compound; space group; method; average volume per atom [A^3/atom]; experiment
MgZn7SeTe7; Pmm2; HSE06; 28.8; -
CsCl-type YRh; -; GGA-PBEsol; 19.4; volume 19.77 Å³/atom (diffraction)
PtGeTe; Pca21; GGA-PBEsol; 20.4; -
NbV4Mn5; P4/mmm; GGA-PBEsol; 11.9; -
Li3Ge; Immm; optPBE-vdW; 15.1; -
HfNbMn2; P4/mmm; r²SCAN; 14.8; -
TlInZrBr6; R3; r²SCAN+rVV10; 31.9; -
Sn6Ge2Te3Se5; I4/mmm; PET-OMAD-S (machine-learned potential); 26.9; -